Computed values

crystal; symmetry; system; method; result; lab value
Ge4Te3S; R-3m; temperature: 300; r²SCAN+rVV10; κ_L along c at 300 K (r2SCAN-BTE) 0.86 W/(m K); -
Mg2Ge3O8; C2/m; temperature: 300; r2SCAN; κ_L along c at 300 K (r2SCAN-BTE) 24.44 W/(m K); -
Be2TeSe; P-4m2; temperature: 300, grain: 20; r²SCAN+rVV10; κ_L along c at 300 K (r2SCAN-BTE) 40.94 W/(m K); -
Zn2BeO3; Cmc21; temperature: 300; r2SCAN; "κ_L along c at 300 K (r2SCAN-BTE) 21.56 W/(m K); lattice thermal conductivity enhancement on isotopic purification at 300 K (r2SCAN) 6.1 %"; -
ReSeS (rhenium sulfide selenide); C2/c; temperature: 300; r²SCAN+rVV10; κ_L along c at 300 K (r2SCAN-BTE) 2.98 W/(m K); -
Cs3InAs2; P2_1/c; temperature: 300; r²SCAN+rVV10; κ_L along c at 300 K (r2SCAN-BTE) 0.23 W/(m K); -
β-yttrium disilicate; C2/m; temperature: 300; r2SCAN; "κ_L along c at 300 K (r2SCAN-BTE) 8.01 W/(m K); phonon thermal conductivity divided by linear expansion coefficient at 300 K from r2SCAN 4.82 MW/m"; thermal conductivity = 5.4 W/(m K) (295 K)
Se2S; C2; temperature: 300; r²SCAN+rVV10; κ_L along c at 300 K (r2SCAN-BTE) 3.87 W/(m K); -
AlSbO4; Cmmm; temperature: 300, grain: 20; r2SCAN; κ_L along c at 300 K (r2SCAN-BTE) 58.71 W/(m K); -
InGa2S3; Pnnm; temperature: 300; r²SCAN+rVV10; κ_L along c at 300 K (r2SCAN-BTE) 14.51 W/(m K); -
Sn2As5; C2/m; temperature: 300; r2SCAN; κ_L along c at 300 K (r2SCAN-BTE) 2.16 W/(m K); -
α-RuP4; P21/c; temperature: 300; r2SCAN; κ_L along c at 300 K (r2SCAN-BTE) 25.00 W/(m K); -
LiAlO2 (lithium aluminate); I-42d; temperature: 300; r2SCAN; κ_L along c at 300 K (r2SCAN-BTE) 37.68 W/(m K); LiAlO2 (P41212): thermal conductivity = 13.5 W/(m K) (300 K, experimental value quoted from Ortiz et al.)
ZnBeTe2; P-4m2; temperature: 300, grain: 20; r2SCAN; κ_L along c at 300 K (r2SCAN-BTE) 17.68 W/(m K); -
PtGeS; Pca21; temperature: 300; r2SCAN; "κ_L along c at 300 K (r2SCAN-BTE) 25.94 W/(m K); lattice thermal conductivity enhancement on isotopic purification at 300 K (r2SCAN) 3.9 %"; -
BeZnSb4; P41; temperature: 300; r2SCAN; κ_L along c at 300 K (r2SCAN-BTE) 8.14 W/(m K); -